{"formula": "theta-Al2O3", "case": "ε_biax = +0.8% in the (001) plane", "xc": "SCAN", "theoretical smallest direct gap [eV]": 5.549, "expt.": "unstrained Al2O3 (R-3c): band gap 8.8 eV"}
{"formula": "CrSe2", "case": "sheet", "xc": "WC", "magnetic moment [μB/atom]": 0.72}
{"formula": "SnGe2Si3N8", "sg": "Pm", "case": "ε_biax = +3.6% in the (001) plane", "xc": "DFT (PBEsol)", "theoretical smallest direct gap [eV]": 2.210}
{"formula": "PbTiN2", "sg": "P-6m2", "xc": "DFT (PBE)", "density [g/cm³]": 7.582, "mean distance to the nearest neighbour [Å]": 2.231, "lattice constant a [Å]": 3.864, "lattice constant c [Å]": 4.796, "mean distance from the Pb site to its 5 nearest neighbours [Å]": 2.298}
{"formula": "WMoSeS2Te", "case": "2D form, uniaxial strain ε_xx = +1.6%, x ∥ shortest lattice vector", "xc": "rSCAN", "remark": "doubtful", "electron affinity [eV]": 4.61}
{"formula": "C15 HfV2", "sg": "Fd-3m", "xc": "revPBE", "lowest optical phonon at the zone centre (negative if imaginary) [cm⁻¹]": -103.0}
{"formula": "SnSeTe", "sg": "P-3m1", "case": "same cell size and shape as MoSeTe", "xc": "HSE03", "theoretical band gap [eV]": 0.00}
{"formula": "MgCd3Zn4O8", "sg": "P3m1", "case": "ε_biax = +0.75% in the (0001) plane", "xc": "DFT (PBEsol)", "theoretical band gap [eV]": 0.00}
{"formula": "Pb6S3Se2Te", "sg": "P4/mmm", "case": "at 2 GPa", "xc": "DFT (PBEsol)", "volume [Å³/atom]": 27.0}
{"formula": "PtNi5", "sg": "Cmmm", "case": "+2% uniaxial strain along [001]", "xc": "MEAM (force field)", "energy relative to the unstrained cell [meV/atom]": 1.778, "uniaxial stress, positive in tension [GPa]": 2.472}
{"formula": "EuCaMn4P4", "sg": "P2/m", "case": "ε_biax = +0.8% in the (001) plane", "xc": "MACE-MPA-0 (machine-learned potential)", "energy relative to the unstrained cell [meV/atom]": 1.022, "mean in-plane stress, positive in tension [GPa]": 1.178}
{"formula": "Hf2SeSH4", "sg": "P4/mmm", "xc": "PET-MAD-S 1.6 (machine-learned potential)", "remark": "without LO-TO splitting", "highest zone-center phonon [cm-1]": 1440}